Benchmark for Cs2SnP2Se6 (P21/c)

Volume. Calculations give 32.37 Å³/atom with GGA-PBEsol, 32.52 Å³/atom with PBE+D3, 30.32 Å³/atom with LDA, 34.64 Å³/atom with r2SCANh, 33.23 Å³/atom with rVV10, 35.39 Å³/atom with HSE06, 32.55 Å³/atom with optB86b-vdW, 32.89 Å³/atom with r2SCAN+rVV10, 32.75 Å³/atom with rev-vdW-DF2, 33.18 Å³/atom with optB88-vdW, 34.67 Å³/atom with r²SCAN, 35.59 Å³/atom with PBE0, 41.12 Å³/atom with BLYP and 36.06 Å³/atom with GGA-PBE. Experiment gives 32.97 Å³/atom (293 K, diffraction).

Band gap. Calculations give 2.77 eV with r2SCANh, on the r2SCAN+rVV10 structure, 2.71 eV with HSE06, 1.74 eV with LDA, 3.27 eV with DD-r2SCANH with r2SCAN's spin-orbit coupling, on the r2SCAN+rVV10 structure, 1.62 eV with vdW-DF-cx, 3.52 eV with PBE0, 2.75 eV with HSEsol, 1.69 eV with GGA-PBEsol, 2.43 eV with mBJ, on the r2SCAN+rVV10 structure, 1.78 eV with GGA-PBE, 1.66 eV with PBE+D3, 2.26 eV with r²SCAN, 5.41 eV with CAM-B3LYP, on the r2SCAN+rVV10 structure and 1.87 eV with AM05. Measurements give 2.06 eV (monoclinic).